r²SCANh gives B2 AuY a volume of 23.0 Å³/atom. When it is measured, the volume is 22.54 Å³/atom (diffraction).

DFT-r2SCAN predicts that Cd$_4$P$_2$I$_3$ in Pbca has a volume of 29.4 Å³/atom. As measured, it has a volume of 28.83 Å³/atom (diffraction).

r²SCAN+D3 predicts that PbB$_4$O$_7$ in Pmn2$_1$ has a volume of 8.5 Å³/atom. In the lab, PbB4O7 (Pmn21) shows a volume of 8.58 Å³/atom (293 K, diffraction).

r²SCANh predicts that Ta$_2$Tl$_4$S$_{11}$ in P$\bar{1}$ has a volume of 26.9 Å³/atom. Experiment gives it a volume of 25.74 Å³/atom (diffraction).

vdW-DF3-opt2 predicts that PtTe in R$\bar{3}$m has a volume of 23.1 Å³/atom. In the lab, it shows a volume of 22.65 Å³/atom (diffraction).

DFT-PBE predicts that TiCl4 in P21/c has a volume of 41.5 Å³/atom. In experiments on it, the volume is 29.62 Å³/atom (150 K, diffraction).

PBE+D3 gives Fe$_{14}$Y$_2$B in P4$_2$/mnm a volume of 12.9 Å³/atom. Experimentally, it has a volume of 13.54 Å³/atom (diffraction).

RPBE gives ReB$_4$ in P6$_3$/mmc a volume of 8.2 Å³/atom.

revPBE predicts that tetragonal Mn$_2$Sb has a volume of 17.2 Å³/atom. As measured, it has a volume of 18.17 Å³/atom (diffraction).

DFT-PBEsol gives orthorhombic ZnSiN$_2$ a volume of 10.2 Å³/atom.

DFT (LDA) gives stannite Cu2ZnGeSe4 in I-42m a volume of 20.7 Å³/atom. As measured, it has a volume of 21.73 Å³/atom (diffraction).

r²SCAN0 gives AlB2-type UB$_2$ a volume of 11.3 Å³/atom. When UB2 (P6/mmm) is measured, the volume is 11.28 Å³/atom (diffraction).